| crystal | space group | system | lab value | functional | remark | average volume per atom [Å^3/atom] |
|---|---|---|---|---|---|---|
| Ag9Zn2 | No. 12 | - | - | MACE-MPA-0 (machine-learned potential) | - | 17 |
| BeMg4Se3Te2 | No. 44 | - | - | SevenNet-l3i5 (machine-learned potential) | - | 28 |
| Fe2NiB2 | No. 127 | - | - | GGA-PBEsol | - | 8 |
| BaCu2P2 | No. 129 | (001)-plane biaxial strain: +3% | - | GGA-PBEsol | - | 18 |
| BiPTe3 | R3m | - | - | r2SCAN+D3(BJ) | - | 30 |
| antimony trioxide (Sb2O3) | No. 114 | - | Sb2O3 (Fd-3m): volume = 17.10 Å³/atom (diffraction) | r²SCAN | - | 17 |
| C40H60N2O6 | P-1 | at 2 GPa | C40H60N2O6 (P-1) at ambient pressure: volume = 8.25 Å³/atom (120 K, diffraction) | r2SCAN+D3(BJ) | doubtful: the cell isn't fully relaxed | 7 |
| CdTiN2 | No. 141 | - | - | mBEEF | - | 12 |